DFT results

Formula & Space group & Case & measured & Functional & Remark & Result \\
\hline
fcc nickel & - & - & a = 3.524 Å (face-centered cubic, 300 K), density = 8890 kg/m³, or 8.89 g/cm³ (298 K, 99.6% Ni) & DFT-PBEsol & - & a-axis length 3.466 Å; density ρ 9.359 g/cm^3; mean nearest-neighbour (NN) spacing 2.451 Å; shortest nearest-neighbor distance 2.451 Å \\
In2 S1 Se1 & R3m, rhombohedral & nanosheet, layer count 2 & - & HSE06@PBE & doubtful & E_vac − E_VBM 6.46 eV \\